{"compound": "MoNiSr4O8", "space_group": "No. 65", "method": "PBE+U", "magnetic moment [Bohr magnetons per atom]": 0.14}
{"compound": "Ru2PtAg", "space_group": "P3m1", "system": "at 4 GPa", "method": "LDA", "atomic volume [Å3/atom]": 14.1}
{"compound": "ScY2BN4", "space_group": "No. 139", "method": "PBE", "atomic volume [Å3/atom]": 12.6}
{"compound": "PtHfS4", "space_group": "No. 10", "system": "+2% biaxial strain in the (100) plane", "method": "vdW-DF-C09", "atomic volume [Å3/atom]": 20.0}
{"compound": "BiSbTa2O4S4", "system": "two-dimensional crystal", "method": "WC", "remark": "doubtful", "E_vac − E_CBM [eV]": 4.03}
{"compound": "NbTaO5", "space_group": "No. 12", "system": "at 3 GPa", "method": "PBEsol", "atomic volume [Å3/atom]": 13.6}
{"compound": "Al2YScO6", "space_group": "No. 164", "method": "PBEsol", "atomic volume [Å3/atom]": 11.0}
{"compound": "ZrTaTi2Si4", "space_group": "Pmmm", "method": "r2SCAN", "density of states within about 0.2 eV of the Fermi energy [states/eV per atom]": 0.486}
{"compound": "SnPbS4", "space_group": "I-4", "method": "PET-OMAD-S (machine-learned potential)", "C44 [GPa]": 13.73}
{"compound": "PdSeO3 (palladium selenite)", "system": "two-dimensional crystal, -1.5% biaxial strain in its plane", "method": "PBEsol", "E_vac − E_CBM [eV]": 4.11}
{"compound": "ordered W0.125Mo0.875N", "space_group": "No. 156", "system": "-4.5% biaxial strain in the (0001) plane, other dimensions held", "method": "AM05", "density of states within about 0.4 eV of the Fermi energy [states/eV per atom]": 0.454}
{"compound": "Li4Nb3Ti", "space_group": "No. 229", "method": "PBE", "lowest ω_opt(Γ) (< 0 if imaginary) [1/cm]": 73.31}
{"compound": "CSi7", "space_group": "No. 146", "system": "-1.5% uniaxial strain along [11-20], other dimensions held", "method": "MEAM (force field)", "strain energy per atom [meV atom⁻¹]": 2.705, "uniaxial stress (+ tensile, − compressive) [GPa]": -3.737}
{"compound": "Co2IrTiSi4", "space_group": "No. 6", "system": "at 4 GPa", "method": "SCAN", "calculated band gap [eV]": 0.00}
{"compound": "Ru3Al4", "space_group": "Cm", "method": "PBEsol", "calculated band gap [eV]": 0.00}
{"compound": "ordered Ga0.75Al0.25P", "space_group": "No. 8", "system": "+2% biaxial strain in the (010) plane, other dimensions held", "method": "r2SCAN", "hole conductivity effective mass (directional harmonic mean) [mₑ]": 0.260, "strain energy per atom [meV atom⁻¹]": 10.52, "half-trace of the in-plane stress tensor (compression negative) [GPa]": 4.083}
{"compound": "MgPb2S3", "space_group": "Pmn21", "method": "PBEsol", "enthalpy of formation [eV/atom]": -0.80}
{"compound": "Ta2ScLaO8", "space_group": "No. 8", "system": "+2% biaxial strain in the (001) plane", "method": "PBEsol", "strain energy per atom [meV atom⁻¹]": 7.443, "half-trace of the in-plane stress tensor (compression negative) [GPa]": 4.582}
{"compound": "SnVAs2Cl2", "space_group": "No. 10", "system": "at 1.5 GPa", "method": "LDA", "calculated band gap [eV]": 0.00}
{"compound": "Ta2LiNaO4", "space_group": "No. 164", "method": "PBE", "remark": "without LO-TO splitting", "highest phonon wavenumber at q = 0 (without LO–TO splitting) [1/cm]": 651}
{"compound": "PbGeSi14", "space_group": "P-42m", "method": "HSE06", "calculated Eg^dir [eV]": 0.549}
{"compound": "gamma-cuprous bromide", "lab value": "volume 23.03 Å³/atom (diffraction)", "method": "rev-vdW-DF2", "atomic volume [Å3/atom]": 23.0}
{"compound": "GeAsSe", "system": "sheet", "method": "HSE06@PBE", "E_vac − E_CBM [eV]": 3.49}
{"compound": "Sn3S5Se", "space_group": "No. 156", "system": "at 0.5 GPa", "method": "PET-MAD-S 1.6+D3(BJ) (machine-learned potential)", "atomic volume [Å3/atom]": 23.0}